Formula, Space group, Case, measured, Theory, Remark, Result
Cd₂Y, P6/mmm, -, -, HSE06, -, wavenumber of the lowest-lying optical phonon at the Brillouin zone centre (negative if imaginary) 70.84 cm-1
Al₃InAs₂Sb₂, R3m, -, -, LDA, -, formation energy from the elements -0.27 eV per atom
Ga₂In₂S₃Se, P3m1, at p = 3 GPa, -, optPBE-vdW, -, volume 23.9 Å3/atom
PbRb₂O₃, Cmc2₁, using the Cs₂PbO₃ cell parameters, -, HSE06, -, calculated bandgap 2.53 eV
Bi2Te2O7, C2/m, "+2% uniaxial strain along [100], other dimensions held", -, r2SCAN, without LO-TO splitting, maximum zone-center phonon frequency (no LO-TO splitting) 713 cm-1
SnAs, P63/mmc, -, -, r2SCAN, -, density 5.611 g/cm³; mean NN distance 2.781 Å; unit-cell edge length a 4.817 Å; c 5.703 Å; avg. NN distance at the Sn site (4 neighbors) 2.799 Å
D03 Fe₃Ge, -, "+2.4% uniaxial deformation along [111], cell otherwise fixed", "unstrained Fe3Ge (Pm-3m): ordered moment = 2.2 μB (for Fe, magnetization and Mossbauer spectroscopy)", optB88-vdW, -, density of electronic states g(E) within roughly 0.2 eV on either side of the Fermi level 0.842 states/eV per atom; mean Fermi speed 2.699 10⁵ m/s; spin polarization near the Fermi level -21.93 %; largest single-site spin moment (m_max) 2.535 μB; energy relative to the unstrained structure 6.834 meV atom⁻¹; uniaxial stress σ (positive in tension) 7.420 GPa
RbScPH, P63mc, -, -, PBEsol, -, static dielectric constant 8.9
Ga5P2As3, I-4m2, -, -, r2SCAN, -, unit-cell edge length a 3.946 Å; c 27.89 Å; density 4.859 g/cm³; mean NN distance 2.410 Å
PbCdS₂, R3m, using the CdHgS₂ cell parameters, -, HSE06, -, calculated Eg^dir 1.828 eV
Cd₄K₂RbCsAs₄, C2/m, -, -, GAM, -, calculated bandgap 0.00 eV
Nb₂SrBa₃O₉, P3̄m1, "+3% uniaxial deformation along [112̄0], cell otherwise fixed", -, PBEsol, -, energy relative to the unstrained structure 7.990 meV atom⁻¹; uniaxial stress σ (positive in tension) 5.333 GPa
Mo₃TaC₂N₂, P3m1, -, -, PET-OMAD-S (machine-learned potential), -, incompressibility 335 GPa
Pt₂NiIr₂, R3̄m, -, -, r2SCAN, -, wavenumber of the lowest-lying optical phonon at the Brillouin zone centre (negative if imaginary) 60.49 cm-1
BaRaSe₂, R3̄m, -, -, PBEsol, -, incompressibility 39 GPa
Cu₂NiSc₃, Cmmm, -, -, r2SCAN, -, volume 16.5 Å3/atom
RuLaNaH₆, F4̄3m, -, -, r2SCAN+SOC, -, formation energy from the elements -0.60 eV per atom
In2S2BrI, Cm, -, -, LDA, -, Voigt–Reuss–Hill shear modulus 9.89 GPa; Hill Young's modulus EH 25.89 GPa; νH 0.308
SnZrS₂Te₂, P3m1, -, -, HSE06+D3(BJ), -, density of electronic states g(E) within roughly 0.2 eV on either side of the Fermi level 0.091 states/eV per atom; Voigt–Reuss–Hill shear modulus 22.60 GPa; Hill Young's modulus EH 57.21 GPa; C11 99.88 GPa; C12 35.96 GPa; C13 22.69 GPa
MgAs₄O₈, P1̄, -, -, HSE06, doubtful: it relaxed to a cell whose proportions differ from the given one's by over 8%, calculated Eg^dir 2.951 eV
Zn₅Se₂Te₃, I4̄m2, -, -, PET-OMAD-S (machine-learned potential), -, incompressibility 54 GPa
Ga₃Pt₂Y, P6/mmm, -, -, PET-MAD-S 1.6 (machine-learned potential), -, formation energy from the elements -0.88 eV per atom
CuO, P42/mmc, -1.2% uniaxial strain along [001], -, SCAN, -, calculated bandgap 0.00 eV
ZrY₂P₃, I4/mmm, "biaxial ε∥ = -1%, (001) plane", -, PBEsol, without LO-TO splitting, maximum zone-center phonon frequency (no LO-TO splitting) 337 cm-1